Calculated properties

## Ir8Pt (I4/mmm)
DFT (PBEsol) results
volume: 14.2 Å³ per atom

## CdHg3Se3S (R3m)
Stillinger-Weber (force field) results
volume: 27.3 Å³ per atom

## AgPd2Sb (Fm-3m)
PET-MAD-S 1.6 (machine-learned potential) results
volume: 17.3 Å³ per atom

## Sn2Ge3C (P3m1)
MACE-MPA-0 (machine-learned potential) results
volume: 22.7 Å³ per atom

## Pb4STe3 (P4/mmm)
MACE-MPA-0 (machine-learned potential) results
volume: 33.6 Å³ per atom

## Al4Ga3InSb8 (C2)
PET-OMAD-S (machine-learned potential) results
volume: 29.6 Å³ per atom

## AlGaO2 (Imm2)
MACE-MPA-0 (machine-learned potential) results
volume: 13.2 Å³ per atom

## Cd8S6TeSe (Pm)
Stillinger-Weber (force field) results
volume: 26.2 Å³ per atom

## Mo5NbCN5 (Pm)
PET-MAD-S 1.6 (machine-learned potential) results
volume: 10.3 Å³ per atom

## Fr4SbAs5 (Cm)
hybrid DFT (HSE06) results
volume: 44.7 Å³ per atom

## R-Nb2O5 (C2/m)
DFT (r2SCAN) results
volume: 14.0 Å³ per atom
experimental value: volume = 14.64 Å³/atom (diffraction)

## Mn2CaBaO5 (P4/mmm)
DFT (PBEsol) results
remark: not the ground state
volume: 12.2 Å³ per atom

## In3Pd7 (C2/m)
DFT (PBEsol) results
volume: 15.9 Å³ per atom

## Cu2Li3O4 (C2/m)
DFT (r2SCAN) results
volume: 9.6 Å³ per atom
experimental value: volume = 9.74 Å³/atom (diffraction)

## Sc4As2SbSe (P2/m)
DFT (r2SCAN) results
volume: 21.8 Å³ per atom

## MoV5 (C2/m)
MACE-MPA-0 (machine-learned potential) results
volume: 13.8 Å³ per atom

## BeZn2TeSe2 (Cm)
PBE0+SOC results
volume: 22.9 Å³ per atom

## Hg2ZnCo3Zr3 (Amm2)
DFT (r2SCAN) results
remark: doubtful
volume: 16.9 Å³ per atom

## ZnSr2Ba (P4/mmm)
MACE-MPA-0 (machine-learned potential) results
volume: 43.2 Å³ per atom

## Ir4Co4RhTi3 (P2/m)
PET-OMat-S (machine-learned potential) results
volume: 13.2 Å³ per atom

## AlAgCu4Co2 (Pmm2)
EAM (force field) results
volume: 13.1 Å³ per atom

## NbTaTi2Se8 (Cm)
PET-OMAD-S (machine-learned potential) results
volume: 24.1 Å³ per atom

## Ta4PtNi (P4/mcc)
EAM (force field) results
volume: 16.6 Å³ per atom

## AuY2Mg (P4/mmm)
r²SCAN+D3(BJ)-ATM results
volume: 24.7 Å³ per atom